| Compound | Space group | Theory | Remark | Result | experiment |
|---|---|---|---|---|---|
| WVO4 | P2/c | HSEsol | - | largest atom-resolved magnetic moment 2.10 Bohr magnetons; magnetic polarization J 0.00 T; energy change from FM to the most stable non-FM ordering -75 meV per magnetic atom | - |
| Cr3Lu9Sb4O28 | P2 | r²SCAN+U | the magnetic order is undecided | largest atom-resolved magnetic moment 2.43 Bohr magnetons; magnetic polarization J 0.20 T; energy change from FM to the most stable non-FM ordering 0.0 meV per magnetic atom | - |
| NbTi6Gd9O28 | Pm | r2SCAN | the magnetic order is undecided | largest atom-resolved magnetic moment 6.86 Bohr magnetons; magnetic polarization J 0.15 T; energy change from FM to the most stable non-FM ordering -3 meV per magnetic atom | - |
| Fe13Si3 | Pm-3m | r2SCAN | - | largest atom-resolved magnetic moment 2.85 Bohr magnetons; magnetic polarization J 2.01 T; magnitude of the spin polarisation P at the Fermi energy 48 %; energy change from FM to the most stable non-FM ordering 94 meV per magnetic atom | - |
| Rh5FeMg4 | P4/mmm | r2SCAN | - | largest atom-resolved magnetic moment 3.46 Bohr magnetons; magnetic polarization J 0.37 T; magnitude of the spin polarisation P at the Fermi energy 3 %; energy change from FM to the most stable non-FM ordering 17 meV per magnetic atom | - |
| Ti3Li2O6 | Fddd | r2SCAN | the magnetic order is undecided | largest atom-resolved magnetic moment 0.41 Bohr magnetons; magnetic polarization J 0.20 T; magnitude of the spin polarisation P at the Fermi energy 39 %; energy change from FM to the most stable non-FM ordering 1 meV per magnetic atom | - |
| CrHf2C3 | P63/mmc | r2SCAN | - | largest atom-resolved magnetic moment 1.44 Bohr magnetons; magnetic polarization J 0.00 T; magnitude of the spin polarisation P at the Fermi energy 0.00 %; energy change from FM to the most stable non-FM ordering -85 meV per magnetic atom | - |
| Ta2O3F3 | Pm-3m | r2SCAN | the magnetic order is undecided | largest atom-resolved magnetic moment 0.20 Bohr magnetons; magnetic polarization J 0.00 T; magnitude of the spin polarisation P at the Fermi energy 0.00 %; energy change from FM to the most stable non-FM ordering -1 meV per magnetic atom | - |
| KBa2SrTi2Ta2O12 | R-3m | r2SCAN | - | largest atom-resolved magnetic moment 0.26 Bohr magnetons; magnetic polarization J 0.00 T; magnitude of the spin polarisation P at the Fermi energy 0.00 %; energy change from FM to the most stable non-FM ordering -8 meV per magnetic atom | - |
| MoNbO4 | P-421m | r²SCAN+U | - | largest atom-resolved magnetic moment 1.70 Bohr magnetons; magnetic polarization J 0.00 T; energy change from FM to the most stable non-FM ordering -47 meV per magnetic atom | - |
| VHfN3 | P63/mmc | r2SCAN | - | largest atom-resolved magnetic moment 0.08 Bohr magnetons; magnetic polarization J 0.02 T; magnitude of the spin polarisation P at the Fermi energy 25 % | - |
| TiCoO3 | R3c | r2SCAN | - | largest atom-resolved magnetic moment 2.49 Bohr magnetons; magnetic polarization J 0.00 T; energy change from FM to the most stable non-FM ordering -15 meV per magnetic atom | TiCoO3 (ilmenite, R-3): ordered moment 3.08 μB (for Co, 1.5 K, neutron powder diffraction) |
| Rb2GdYS4 | R-3m | r2SCAN | - | largest atom-resolved magnetic moment 6.97 Bohr magnetons; magnetic polarization J 0.00 T; energy change from FM to the most stable non-FM ordering -2 meV per magnetic atom | - |
| PdMnO4 | Fdd2 | r²SCAN+U | - | largest atom-resolved magnetic moment 2.55 Bohr magnetons; magnetic polarization J 0.00 T; energy change from FM to the most stable non-FM ordering -9.3 meV per magnetic atom | - |
| Ni4Fe | I4/m | r2SCAN | - | largest atom-resolved magnetic moment 3.09 Bohr magnetons; magnetic polarization J 1.26 T; magnitude of the spin polarisation P at the Fermi energy 72 %; energy change from FM to the most stable non-FM ordering 70 meV per magnetic atom | Ni4Fe (cubic, Fm-3m): saturation magnetisation 1 T (298 K) |
| Ta2Eu3O8 | I41/a | r2SCAN | - | largest atom-resolved magnetic moment 6.74 Bohr magnetons; magnetic polarization J 1.33 T; energy change from FM to the most stable non-FM ordering 2 meV per magnetic atom | - |
| LiMn3Te4 | P-43m | r2SCAN | - | largest atom-resolved magnetic moment 4.36 Bohr magnetons; magnetic polarization J 0.66 T; magnitude of the spin polarisation P at the Fermi energy 100 %; energy change from FM to the most stable non-FM ordering 11 meV per magnetic atom | - |
| ZnFeS2 | P-4m2 | r2SCAN | - | largest atom-resolved magnetic moment 3.21 Bohr magnetons; magnetic polarization J 0.00 T; energy change from FM to the most stable non-FM ordering -176 meV per magnetic atom | - |
| Ru3Sc2Si | P63/mmc | r2SCAN | the magnetic order is undecided | largest atom-resolved magnetic moment 0.69 Bohr magnetons; magnetic polarization J 0.22 T; magnitude of the spin polarisation P at the Fermi energy 5 %; energy change from FM to the most stable non-FM ordering 2 meV per magnetic atom | - |
| FeTcTi2 | Fm-3m | r2SCAN | - | largest atom-resolved magnetic moment 1.39 Bohr magnetons; magnetic polarization J 0.10 T; magnitude of the spin polarisation P at the Fermi energy 40 %; energy change from FM to the most stable non-FM ordering 54 meV per magnetic atom | - |
| AlTiZr4Si2N | C2/m | r2SCAN | - | largest atom-resolved magnetic moment 0.41 Bohr magnetons; magnetic polarization J 0.00 T; magnitude of the spin polarisation P at the Fermi energy 0.00 %; energy change from FM to the most stable non-FM ordering -12 meV per magnetic atom | - |
| FeS2O6 | P-1 | r²SCAN+U | - | largest atom-resolved magnetic moment 3.47 Bohr magnetons; magnetic polarization J 0.00 T; energy change from FM to the most stable non-FM ordering -4 meV per magnetic atom | - |
| Ta2Zn3N3 | R-3m | r2SCAN | - | largest atom-resolved magnetic moment 0.08 Bohr magnetons; magnetic polarization J 0.05 T; magnitude of the spin polarisation P at the Fermi energy 29 %; energy change from FM to the most stable non-FM ordering 4 meV per magnetic atom | - |
| CoPt3 | Pm-3m | r2SCAN | - | largest atom-resolved magnetic moment 2.30 Bohr magnetons; magnetic polarization J 0.62 T; magnitude of the spin polarisation P at the Fermi energy 8 %; energy change from FM to the most stable non-FM ordering 50 meV per magnetic atom | ordered moment 1.64 μB (Cu3Au type, for Co, atomically ordered), saturation magnetisation 0.377 T |